NaLiBa2Pd2H6 [P-3m1] / DFT-r2SCAN / computed E<sub>g</sub> 1.6 eV
Hf<sub>3</sub>Se<sub>5</sub>S, two-dimensional structure, strained +2.4% along both in-plane axes / AM05 / computed E<sub>g</sub> 1.0 eV
ilmenite-type MnGeO<sub>3</sub>, ε<sub>biax</sub> = +0.8% in the (0001) plane / DFT-PBEsol (remark: doubtful) / computed E<sub>g</sub> 1.0 eV
SnSi4 [Cm], +1% biaxial strain in the (010) plane / HSE06@PBE / computed E<sub>g</sub> 0.8 eV
TaVCrC [P-3m1] / WC / computed E<sub>g</sub> 0.0 eV
NbTl<sub>6</sub>AsSe<sub>8</sub> [P-43m], ε<sub>biax</sub> = -3% in the (001) plane / HSE06@PBE / computed E<sub>g</sub> 1.1 eV
SnSiO4 [P21] / HSE06@PBE / computed E<sub>g</sub> 4.2 eV
LaFeS3 [Pm-3m] / DFT-PBE / computed E<sub>g</sub> 0.0 eV
rocksalt TaC [Fm-3m], pressurized to 3 GPa / RPBE / computed E<sub>g</sub> 0.0 eV
ordered MoGe<sub>0.5</sub>Si<sub>1.5</sub> [Amm2], uniaxial strain ε = +1.6% along [100] / DFT-r2SCAN / computed E<sub>g</sub> 0.0 eV
monoclinic NbAlO<sub>4</sub> [C2/m] / DFT-PBEsol / computed E<sub>g</sub> 3.6 eV
2H-GaSb, pressurized to 0.5 GPa / DFT-PBEsol (remark: doubtful: the gap is so narrow that the bands may be crossed or inverted) / computed E<sub>g</sub> 0.1 eV [experiment: GaSb (P63mc): band gap 0.84 eV (nanostructure, monochromated valence EELS onset)]
CoCuCs<sub>2</sub>F<sub>6</sub> [Fm-3m] / DFT-PBE / computed E<sub>g</sub> 0.0 eV
In3GaSe4 [P3m1], -2% biaxial strain in the (0001) plane / HSE06@PBE / computed E<sub>g</sub> 1.4 eV
Li<sub>2</sub>NaF<sub>3</sub> [I4/mmm], uniaxial strain ε = -2% along [001] / HSE06@PBE / computed E<sub>g</sub> 9.5 eV
EuGe<sub>2</sub> [P6/mmm] / DFT-r2SCAN / computed E<sub>g</sub> 0.0 eV
wurtzite ZnTe [P6<sub>3</sub>mc] / PBEsol0 / computed E<sub>g</sub> 2.6 eV [experiment: ZnTe (P63mc): band gap 2.3 eV (nanostructure, micro-photoluminescence of single nanowires at room temperature)]
La3YO6 [P3m1], -3% uniaxial strain along [1-100] / LAK / computed E<sub>g</sub> 4.4 eV
AlKO<sub>2</sub> [Fd-3m] / DFT-PBE / computed E<sub>g</sub> 2.9 eV
ordered In<sub>0.5</sub>Al<sub>0.25</sub>Ga<sub>0.25</sub>Sb<sub>0.5</sub>As<sub>0.5</sub> [Fmm2] / DFT-PBEsol / computed E<sub>g</sub> 0.0 eV
TiO2 [P42/nmc], on the lattice of ZrO2 / DFT-PBEsol / computed E<sub>g</sub> 1.7 eV [experiment: unstrained TiO2 (phase not stated): band gap 3.2 eV]
GaAl4Sb5 [Imm2], -2.25% biaxial strain in the (010) plane, other dimensions held / HSE06@PBE / computed E<sub>g</sub> 1.5 eV [experiment: Al0.8Ga0.2Sb (alloy, F-43m): band gap 1.49 eV (300 K, cast ingot, p-type 8.6e17 to 2.8e18 cm-3, optical)]
Ti2Nb2CoRu3 [Fmmm], -0.75% biaxial strain in the (100) plane / DFT-PBEsol (remark: doubtful) / computed E<sub>g</sub> 0.0 eV
ordered Sn<sub>0.75</sub>Ge<sub>0.25</sub>O [Cm], pressurized to 3 GPa / HSE06@PBE / computed E<sub>g</sub> 1.9 eV
ZnSn<sub>2</sub>O<sub>3</sub> [C2/m] / DFT-r2SCAN / computed E<sub>g</sub> 1.6 eV
Rh<sub>3</sub>Nb [Pm-3m], pressurized to 7.5 GPa / DFT-PBEsol / computed E<sub>g</sub> 0.0 eV
SnSi7C8 [Cm], at 6 GPa / DFT-r2SCAN / computed E<sub>g</sub> 1.9 eV
LaLuAl2O6 [P-3m1] / DFT-HSE06 / computed E<sub>g</sub> 4.9 eV
VNbTaN<sub>3</sub> [P3m1], pressurized to 2 GPa / DFT-PBEsol / computed E<sub>g</sub> 0.0 eV
TiHf<sub>2</sub>CN<sub>2</sub> [P-3m1] / TPSS / computed E<sub>g</sub> 0.0 eV
BaCsSb<sub>4</sub> [Pm], ε<sub>biax</sub> = -1% in the (100) plane / revPBE+D3(BJ) / computed E<sub>g</sub> 0.0 eV
ordered AlSe<sub>0.75</sub>S<sub>0.25</sub> [P3m1], ε<sub>biax</sub> = -0.8% in the (0001) plane / GW (G0W0@PBE) / computed E<sub>g</sub> 2.2 eV